Simulation summary

Au3Ag4In5 (space group Cm) was studied in DFT-PBEsol, where its volume equals 19.7 A^3/atom.
Within DFT (LDA), tetragonal YCd4PO4 (space group P4/mmm) (+0.8% biaxial strain in the (001) plane) is found to have a calculated bandgap of 0.00 eV.
Within CHGNet 0.3.0 (machine-learned potential), trigonal Si2CGe (space group P3m1) (+2.25% uniaxial strain along [1-100], other dimensions held) is found to have an E_strained − E_unstrained of 3.460 meV per atom and a uniaxial stress σ (positive in tension) of 3.210 GPa.
rhombohedral SnSiC2 (space group R3m) was studied in PBE0@PBE, where its calculated bandgap equals 2.33 eV.
cubic MnFeCoAl intermetallic (space group F-43m) was studied in revPBE, where its electronic DOS in a window of about ±0.2 eV centered on the Fermi energy equals 0.993 states/eV per atom, its Fermi velocity averaged over the Fermi surface equals 0.963 10⁵ m/s, its spin polarization near EF equals 96.79 % and its maximum site-projected spin moment equals 2.345 μB.
Within DFT-PBE, triclinic sodium tin oxide Na4SnO4 (space group P-1) (+2% uniaxial strain along [001], other dimensions held) (remark: doubtful) is found to have a harmonic average of the effective mass of holes over crystal directions of 7.569 m_0.
tetragonal PdPt4Ni3 intermetallic (space group P4mm) was studied in EAM (force field), where its frequency of the lowest Γ-point optical mode (negative values denote imaginary frequencies) equals 88.05 cm^-1.
Within rev-vdW-DF2, monoclinic SiO2 (space group Cc) (-1.2% uniaxial strain along [010]) is found to have a volume of 14.2 A^3/atom. Measurements on unstrained SiO2 (Cc) find a volume of 14.74 Å³/atom (diffraction).
rhombohedral silver zirconium tungsten oxide Ag2ZrWO6 (space group R-3) was studied in PET-MAD-S 1.6 (machine-learned potential), where its volume equals 12.3 A^3/atom.
Within SCAN, rhombohedral titanium aluminum oxide TiAlO3 (space group R-3) is found to have a spin polarization near EF of 100 % and a maximum site-projected spin moment of 0.879 μB.
orthorhombic CaSn intermetallic (space group Cmcm) (on the lattice of CaAg) was studied in DFT (r2SCAN), where its average nearest-neighbor distance equals 3.049 Å and its mean distance d_avg of the 9 nearest atoms from the Sn site equals 3.135 Å.
Within DFT-PBE, Ru2IrCuAl4 (space group Pmmm) (+2.25% biaxial strain in the (100) plane, other dimensions held) (remark: doubtful) is found to have an E_strained − E_unstrained of 16.28 meV per atom.
Within SevenNet-0 (machine-learned potential), antifluorite Rb2Se (space group Fm-3m) is found to have a frequency of the lowest Γ-point optical mode (negative values denote imaginary frequencies) of 60.44 cm^-1.
Within DFT (LDA), hexagonal tantalum rhenium sulfide TaReS4 (space group P-6m2) is found to have a volume of 17.3 A^3/atom.
tetragonal platinum manganese oxide PtMnO2 (space group P4/mmm) was studied in DFT-PBE, where its volume equals 11.7 A^3/atom.
Within DFT-PBE, rhombohedral InAlPSb (space group R3m) is found to have a volume of 28.2 A^3/atom.
Within SevenNet-0 (machine-learned potential), orthorhombic Cd2ZnSeTe2 (space group Imm2) (+1% biaxial strain in the (100) plane) is found to have a volume of 32.1 A^3/atom.
Within DFT-PBE, cubic calcium fluoride CaF2 (space group Fm-3m) is found to have a frequency of the lowest Γ-point optical mode (negative values denote imaginary frequencies) of 233.6 cm^-1 and a mean clamped-ion dielectric constant of 2.254. In experiments on it, the electronic permittivity is 2.05.
Within GW (G₀W₀@PBE), orthorhombic yttrium scandium aluminum nitride YScAlN3 (space group Imm2) (-3% biaxial strain in the (010) plane) is found to have a calculated direct gap Eg,dir of 2.155 eV.
rhombohedral ZnGeN2 (space group R3m) was studied in DFT-PBEsol (remark: without LO-TO splitting), where its ω_max(Γ) equals 766 cm^-1. In the lab, ZnGeN2 (Pna21) shows a highest zone-centre phonon of 785.9 cm⁻¹ (single crystal, polarized micro-Raman).
orthorhombic gold oxide AuO2 (space group Cmcm) was studied in PBE+D3(BJ), where its volume equals 13.9 A^3/atom.
Within PBEsol+U, tetragonal Te2MoO9 (space group P4/mmm) is found to have an electronic DOS in a window of about ±0.4 eV centered on the Fermi energy of 0.174 states/eV per atom.
In2GaAlO6 (space group R3) (+2% uniaxial strain along [0001], other dimensions held) was studied in optB88-vdW, where its electron effective mass m* equals 0.23 m_0.
Ga5AlN2P4 (space group Cm) was studied in DFT-PBEsol, where its E_f equals -0.35 eV atom⁻¹.
Within PBE+U, rhombohedral sodium chromium oxide Na6Cr7O14 (space group R-3) is found to have a magnetization M of 0.74 μB per atom.
Within DFT-PBE, Mo3Ni3C (space group Fd-3m) is found to have a volume of 12.0 A^3/atom.
Within DFT (r2SCAN), cubic NbZn3 intermetallic (space group Pm-3m) (on the lattice of VZn3) is found to have an electronic DOS in a window of about ±0.2 eV centered on the Fermi energy of 0.294 states/eV per atom and a Fermi velocity averaged over the Fermi surface of 6.192 10⁵ m/s.
Within DFT-PBE, Zn4SiGe3N8 (space group P1) (+2.4% uniaxial strain along [010]) is found to have a calculated bandgap of 1.76 eV.
Within DFT-PBE, Cu3Au-type La3In (+2% biaxial strain in the (110) plane) is found to have a volume of 33.6 A^3/atom. In experiments on unstrained La3In (Pm-3m), the volume is 32.88 Å³/atom (diffraction).
Within DFT-PBEsol, CsCuO2 (space group Cmcm) (-0.75% biaxial strain in the (001) plane) is found to have a frequency of the lowest Γ-point optical mode (negative values denote imaginary frequencies) of 54.37 cm^-1.
Within PET-OMat-S (machine-learned potential), monoclinic chromium manganese boride CrMnB8 (space group C2/m) is found to have a volume of 7.3 A^3/atom.
hexagonal vanadium molybdenum nitride VMoN2 (space group P-6m2) (+1% biaxial strain in the (0001) plane) was studied in DFT (r2SCAN), where its volume equals 9.4 A^3/atom.